optB88-vdW gives blue bronze K₃Mo₁₀O₃₀ a longitudinal velocity of sound of 4.94 km s⁻¹, a transverse sound velocity of 2.95 km s⁻¹ and a θ_D of 369 K. Experimentally, K0.30MoO3 (alloy, C2/m) has a Debye temperature of 320 K (calorimetric, low-temperature specific heat).

revPBE predicts that YCo3B2 in P6/mmm has a longitudinal velocity of sound of 7.07 km s⁻¹, a transverse sound velocity of 4.10 km s⁻¹ and a θ_D of 607 K. In experiments on it, the Debye temperature is 573 K (calorimetric, specific heat).

vdW-DF-cx predicts that GdRh₂Si₂ in I4/mmm has a longitudinal velocity of sound of 5.82 km s⁻¹, a transverse sound velocity of 3.34 km s⁻¹ and a θ_D of 435 K.

PBE+D3 predicts that L12 HfRh₃ has a longitudinal velocity of sound of 5.48 km s⁻¹, a transverse sound velocity of 3.06 km s⁻¹ and a θ_D of 409 K. When it is measured, the Debye temperature is 400 K (Cu3Au type, calorimetric, annealed 3 h at 1700 °C, low-temperature specific heat).

optB88-vdW predicts that CaWO₄ in I4₁/a has a longitudinal velocity of sound of 4.66 km s⁻¹, a transverse sound velocity of 2.46 km s⁻¹ and a θ_D of 345 K. When CaWO4 (I41/a) is measured, the longitudinal speed of sound is 4.553 km/s (tetragonal, 295 K, Hill average of measured adiabatic single-crystal elastic constants), the transverse speed of sound is 2.465 km/s (tetragonal, 295 K, Hill average of single-crystal elastic constants) and the Debye temperature is 349.5 K (tetragonal, 293 K, from elastic constants, Hill average of measured adiabatic single-crystal elastic constants).

DFT (r2SCAN) gives layered perovskite Sr2RuO4 in I4/mmm a longitudinal velocity of sound of 6.51 km s⁻¹, a transverse sound velocity of 3.63 km s⁻¹ and a θ_D of 499 K. Experiment gives it a Debye temperature of 465 K (300 K, from elastic constants by resonant ultrasound spectroscopy).

r²SCAN+rVV10 predicts that hexagonal WC has a longitudinal velocity of sound of 7.20 km s⁻¹, a transverse sound velocity of 4.38 km s⁻¹ and a θ_D of 659 K. In experiments on WC (P-6m2), the longitudinal speed of sound is 7.18 km/s (ceramic, 98.5% dense, sound velocity measurement), the transverse speed of sound is 4.3 km/s (ceramic, hot-pressed, 2.8 wt% W2C, about 1% porosity) and the Debye temperature is 493 K (hexagonal, calorimetric, computed per mole of metal atoms, not per mole of all atoms, low-temperature specific heat).

BLYP predicts that marcasite-type CrSb₂ has a longitudinal velocity of sound of 4.06 km s⁻¹, a transverse sound velocity of 2.46 km s⁻¹ and a θ_D of 274 K. Measurements on it find a Debye temperature of 290 K (marcasite/loellingite type, 90 K, calorimetric, maximum of the temperature-dependent Debye temperature).

optB88-vdW predicts that CaBi₂ in Cmcm has a longitudinal velocity of sound of 2.82 km s⁻¹, a transverse sound velocity of 1.49 km s⁻¹ and a θ_D of 156 K. As measured, CaBi2 (Cmcm) has a Debye temperature of 157 K (orthorhombic ZrSi2 type, single crystal, calorimetric, low-temperature specific heat in 500 Oe).

BEEF-vdW predicts that KCl has a longitudinal velocity of sound of 4.01 km s⁻¹, a transverse sound velocity of 2.28 km s⁻¹ and a θ_D of 229 K. In experiments on it, the longitudinal speed of sound is 3.926 km/s (295 K, Voigt-Reuss-Hill average of measured elastic constants), the transverse speed of sound is 2.19 km/s (300 K, isotropic average from single-crystal constants) and the Debye temperature is 240 K (single crystal, from elastic constants, from sound velocities).

DFT (r2SCAN) predicts that monteponite (CdO) has a longitudinal velocity of sound of 5.19 km s⁻¹, a transverse sound velocity of 2.56 km s⁻¹ and a θ_D of 363 K. Measurements on it find a Debye temperature of 415 K (cubic).

optB86b-vdW predicts that LuNi₂B₂C in I4/mmm has a longitudinal velocity of sound of 5.88 km s⁻¹, a transverse sound velocity of 2.96 km s⁻¹ and a θ_D of 446 K. Experimentally, it has a Debye temperature of 360 K (calorimetric, specific heat).